Calculated properties

cubic Li2Fe3B (space group No. 212) by GGA-PBE → heat of formation 0.07 eV per atom
tetragonal TaNb2PO10 (space group No. 81) by GGA-PBE (remark: doubtful) → mh* (harmonic average over directions) 2.068 m₀
monoclinic Pb3ZrTi2O9 (space group No. 8) by HSE → calculated band gap Eg 3.39 eV
trigonal Sb5GaN4As2 (space group No. 157) by SevenNet-0 (machine-learned potential) → wavenumber of the lowest-lying optical phonon at the Brillouin zone centre (negative if imaginary) -35.87 cm^-1
hexagonal MnB2 (space group No. 191), -3.6% biaxial strain in the (11-20) plane, other dimensions held by r²SCAN (remark: not the ground state) → wavenumber of the lowest-lying optical phonon at the Brillouin zone centre (negative if imaginary) 350.3 cm^-1
monoclinic Sc2InAl3Mg3O12 (space group No. 8), +1.5% biaxial strain in the (001) plane by r²SCAN → calculated minimum direct band gap 4.305 eV
VSnS4, sheet, -2% biaxial strain in its plane by HSE (remark: doubtful: the run may have ended in a false, metastable or unconverged electronic or spin state) → magnetic moment 0.18 μ_B/atom
hexagonal InSn (space group No. 194), +1% biaxial strain in the (11-20) plane, other dimensions held by PBE+D3(BJ) (remark: without LO-TO splitting) → highest optical phonon frequency at Γ 119 cm^-1
monoclinic W4SSe7 (space group No. 6), -1% biaxial strain in the (001) plane by PET-OMAD-S+D3(BJ) (machine-learned potential) → strain energy 3.193 meV per atom, mean in-plane stress σ∥ (positive = tensile) -2.767 GPa
zinc-blende InP (space group No. 216), -0.75% uniaxial strain along [110] by GFN1-xTB (tight binding) → wavenumber of the lowest-lying optical phonon at the Brillouin zone centre (negative if imaginary) 333.6 cm^-1
orthorhombic Zr2GeSiTe8 (space group No. 47) by GGA-PBEsol → heat of formation -0.23 eV per atom
InGaTe2 (space group I222), +1.5% uniaxial strain along [100] by GGA-PBE → a-axis length 7.090 Å, lattice parameter b 8.336 Å, unit-cell parameter c 8.430 Å, crystal density 5.862 g cm⁻³, nearest-neighbor distance averaged over all atoms 2.913 Å, distance from gallium to the closest atom in its first coordination shell 2.693 Å
orthorhombic HfZrGe2Se8 (space group No. 21), at 4 GPa by GGA-PBEsol → calculated band gap Eg 0.00 eV
monoclinic Mn2PBr (space group No. 8), -2% uniaxial strain along [100] by GGA-PBEsol → density of electronic states g(E) within roughly 0.4 eV on either side of the Fermi level 0.428 states/eV per atom, maximum local spin moment 3.684 μB
hexagonal WMoS2Se2 (space group No. 187) by PET-OMAD-S+D3(BJ) (machine-learned potential) → V/N 17.6 Å3/atom
tetragonal TlAlSb2 (space group No. 115) by PET-OMAD-S (machine-learned potential) → elastic stiffness constant C44 25.77 GPa, ν (Hill average) 0.308, polycrystalline longitudinal elastic wave velocity vl 3.399 km s⁻¹, vt (polycrystal) 1.790 km s⁻¹, Debye temperature from elastic constants 186.6 K
anatase (TiO2) by r²SCAN → ΔE (vs. P21/c phase) -40.72 meV per atom
tetragonal Cu2S by MACE-MPA-0 (machine-learned potential) → V/N 15.0 Å3/atom [measured: volume = 15.02 Å³/atom (diffraction)]
cubic MoZn3 (space group No. 221) by GGA-PBE → density of electronic states g(E) within roughly 0.2 eV on either side of the Fermi level 0.259 states/eV per atom, average Fermi velocity 4.690 10⁵ m/s
orthorhombic SiC (space group No. 44) by GGA-PBEsol → density of electronic states g(E) within roughly 0.2 eV on either side of the Fermi level 0.135 states/eV per atom
trigonal LuYO3 (space group No. 156) by SevenNet-l3i5 (machine-learned potential) → bulk modulus 145 GPa
trigonal InGa3S4 (space group No. 156) by PET-MAD-S 1.6+D3(BJ) (machine-learned potential) → V/N 22.5 Å3/atom
monoclinic SnSi5Ge6 (space group No. 6), +1.6% uniaxial strain along [100], other dimensions held by LDA (remark: doubtful: the gap is so narrow that the bands may be inverted) → electron effective mass m* 0.14 m₀
monoclinic Ni4SiGe3 (space group No. 6), -2.4% biaxial strain in the (100) plane by LDA → density of electronic states g(E) within roughly 0.2 eV on either side of the Fermi level 0.279 states/eV per atom, strain energy 8.393 meV per atom, mean in-plane stress σ∥ (positive = tensile) -4.914 GPa
α-LiAlO2 (space group R-3m), -0.5% uniaxial strain along [0001] by GGA-PBEsol → strain energy 0.235 meV per atom, σ (uniaxial, tension positive) -1.282 GPa
orthorhombic Ge7Si (space group No. 38) by r²SCAN → wavenumber of the lowest-lying optical phonon at the Brillouin zone centre (negative if imaginary) 64.39 cm^-1
monoclinic LaHO2 (space group No. 11), -3% biaxial strain in the (001) plane by r²SCAN → a-axis length 4.309 Å, lattice parameter b 3.817 Å, unit-cell parameter c 6.531 Å, crystal density 5.532 g cm⁻³, nearest-neighbor distance averaged over all atoms 1.666 Å, distance from hydrogen to the closest atom in its first coordination shell 0.966 Å [measured: unstrained LaHO2 (monoclinic, P21/m): density = 5360 kg/m³]
Ge5C7 (space group P3m1) by GFN1-xTB (tight binding) → wavenumber of the lowest-lying optical phonon at the Brillouin zone centre (negative if imaginary) 41.95 cm^-1
trigonal C5Si (space group No. 156) by r²SCAN → V/N 7.2 Å3/atom
HgAs2O6 (space group P-31m), +2.25% biaxial strain in the (0001) plane by PW91 → calculated band gap Eg 0.50 eV
monoclinic GeTi2O6 (space group No. 5) by RPBE → heat of formation -2.44 eV per atom
orthorhombic Ga2B2N3As (space group No. 25), at 2 GPa by rev-vdW-DF2 (remark: doubtful) → mh* (harmonic average over directions) 1.147 m₀